Calculated properties

triclinic CaV₄O₁₀ (P1̄) was studied in r2SCAN+U, where its volume equals 13.4 Å³/atom. Within DFT (r2SCAN), orthorhombic Pd₄Au₃ (Immm) is found to have a shear modulus of 35 GPa and a Young's modulus of 99 GPa. tetragonal Fe₂Ni₃ (I4/mmm) was studied in DFT (r2SCAN), where its mean ε2 of the transitions between bands from 800 to 2500 nm equals 25.2, its mean absorption of a small sphere in water from 700 to 1350 nm equals 4.9 μm² per μm³ and its mean absorption of a small sphere in water from 400 to 700 nm equals 13.4 μm² per μm³. B20 RuGe was studied in G0W0 from r2SCAN, where its electrons' onset of fast impact ionisation by G0W0 equals 2.06 eV, its calculated band gap by G0W0, as the ionisation rates use it equals 0.29 eV, its holes' onset of fast impact ionisation by G0W0 equals 1.6 eV and its lifetime of electrons 15 eV above the conduction bottom by G0W0 equals 0.61 fs. As measured, it has a band gap of 0.15 eV (B20 cubic, ceramic, electrical resistivity).